First-principles data

| Formula | Symmetry | System | Theory | Remark | Electron work function [eV] | measured |
|---|---|---|---|---|---|---|
| Mo3Re2S7Te3 | Cm | 2D slab, thickness of 2 layers | r²SCAN+D3(BJ) | doubtful | 5.3 | - |
| NaCl-type InSe | - | (001) slab, film 11.6 angstroms in thickness | r²SCAN+SOC | doubtful | 4.3 | InSe (R3m): work function 4.5 eV ((001) face, XPS secondary-electron cutoff) |
| TaCu2Al | P4mm | (110) slab, film 4.0 angstroms in thickness | PBEsol | - | 4.4 | - |
| UAu2Al2 | Cmme | (110) slab, film 4.3 angstroms in thickness | PBEsol+SOC | not the ground state | 4.2 | - |
| CoNi2Cu | R-3m | (11-20) surface, 4.9 Å film | PBEsol+SOC | - | 4.5 | - |
| Pt3Au2Cu4 | C2/m | (100) slab, film 16.0 angstroms in thickness | PBEsol | - | 5.0 | - |
| Ta3W2Mo3 | Immm | (010) slab, film 11.2 angstroms in thickness | r²SCAN+SOC | - | 4.8 | - |
| SrLaSi4 | I-4m2 | (100) surface, 4.4 Å film | HSE06 | - | 3.1 | - |